Simulation summary

* L12 YPt3 (space group Pm-3m): r2SCAN+rVV10 (remark: without LO-TO splitting) highest zone-center phonon frequency 202 cm⁻¹
* La2Pd3IrSi4 (space group P4mm): PBE volume 18.4 Å³ per atom
* YAl2GaN4 (space group Cmmm), +4.5% biaxial strain in (010), no Poisson relaxation: PBE hole mass (harmonic mean over directions) 0.666 m_e, energy relative to the unstrained cell 45.15 meV/atom, mean in-plane stress, positive in tension 13.50 GPa
* Ga2AlAs3 (space group Cm): MACE-MPA-0 (machine-learned potential) bulk modulus 72 GPa
* GePbCSn (space group R3m): MACE-MPA-0 (machine-learned potential) (remark: doubtful: it includes the strain energy of another functional's geometry) formation energy 0.73 eV per atom
* GeSi9 (space group I-4m2): GFN1-xTB (tight binding) elastic constant C13 61.27 GPa, elastic constant C33 126.0 GPa, elastic constant C44 55.72 GPa
* full-Heusler Co2FeAl: PET-OMat-S (machine-learned potential) volume 11.5 Å³ per atom
* Nb2W3C2N3 (space group P-6m2), biaxially strained by -2% in the (0001) plane: r2SCAN strain normal to the (0001) plane 0.972 %
* Hg2SeTe (space group R3m): PBE lowest optical phonon at the zone centre (negative if imaginary) 20.75 cm⁻¹
* hcp Ag (space group P63/mmc), -2% biaxial strain in the (0001) plane: EAM (force field) volume 16.8 Å³ per atom [expt.: unstrained Ag (P63/mmc): volume 17.81 Å³/atom (diffraction)]
* sphalerite (ZnS), biaxially strained by +2% in the (001) plane: PBE0@PBE computed smallest direct gap 4.099 eV [expt.: unstrained ZnS (sphalerite, F-43m): band gap 3.6 eV]
* SnGeS2Se2, free-standing 2D crystal, uniaxial strain εxx = -2%, x ∥ shortest lattice vector: WC (remark: doubtful: the gap is so narrow that the bands may be crossed or inverted) computed smallest direct gap 0.278 eV
* InAl2Sb3 (space group P3m1), +1% uniaxial deformation along [0001], cell otherwise fixed: GLLB-SC computed band gap 1.34 eV
* Cu2Ag5In3 (space group Pm): r2SCAN volume 18.5 Å³ per atom
* FeBi (space group Cmcm): PBEsol (remark: not the ground state) volume 19.3 Å³ per atom
* LuMn6Sn6 (space group P6/mmm), on the lattice of LuRe6Sn6: PBEsol net magnetic moment 1.04 μB per atom
* CaMg2As2 (space group P-3m1): r2SCAN volume 23.3 Å³ per atom [expt.: volume 23.26 Å³/atom (diffraction)]
* MnFeSe2 (space group P-4m2), biaxially strained by -1.2% in the (001) plane: r2SCAN net magnetic moment 0.98 μB per atom
* TiVO4 (space group Cmmm), +4.5% [001] uniaxial strain: optB88-vdW net magnetic moment 0.17 μB per atom
* GeSiO4 (space group P321): LAK computed smallest direct gap 4.638 eV
* HfS2, free-standing 2D crystal, under an in-plane biaxial strain of +2.25%: PBEsol ionization potential 6.48 eV
* In3Ga2Sb5 (space group R3m), biaxially strained by -0.75% in the (0001) plane: LDA computed band gap 0.00 eV
* double perovskite Sr2GaTaO6 (space group Fm-3m): MACE-MPA-0 (machine-learned potential) volume 12.7 Å³ per atom [expt.: Sr2GaTaO6 (I4/m): volume 12.27 Å³/atom (298 K, diffraction)]
* LiVO2 (space group R-3m), -3% uniaxial deformation along [0001], cell otherwise fixed: PBEsol lowest optical phonon at the zone centre (negative if imaginary) 314.1 cm⁻¹